Al2C4Mo3Ti3 [P-3m1, trigonal], at 8 gigapascals | PET-OMat-S (machine-learned potential) | volume 12.1 Å³/atom
δ-CuTi [P4/mmm, tetragonal] | DFT (PBEsol) | volume 13.6 Å³/atom [expt.: volume = 14.08 Å³/atom (diffraction)]
Co2Cu [P-3m1, trigonal] | r2SCAN+rVV10 | magnetic moment 1.19 μB/atom
SiSe2 [P6222] | DFT-LDA | hole mass (harmonic mean over directions) 0.777 m_e
ClH2La [P6/mmm, hexagonal] | DFT (PBE) (remark: without LO-TO splitting) | highest zone-center phonon 1097 cm-1
C2NbSi [P63mc, hexagonal] | DFT (PBE) | volume 12.4 Å³/atom
rutile O2Ti [P42/mnm, tetragonal], ε_biax = -1.5% in the (001) plane | PET-OMat-S (machine-learned potential) (remark: without LO-TO splitting) | highest zone-center phonon 795 cm-1 [expt.: unstrained O2Ti (rutile, P42/mnm): highest zone-centre phonon = 826 cm⁻¹ (Raman)]
GaAl3PSbAs2 [Amm2], +2.4% biaxial strain in the (001) plane | GFN1-xTB (tight binding) | volume 23.3 Å³/atom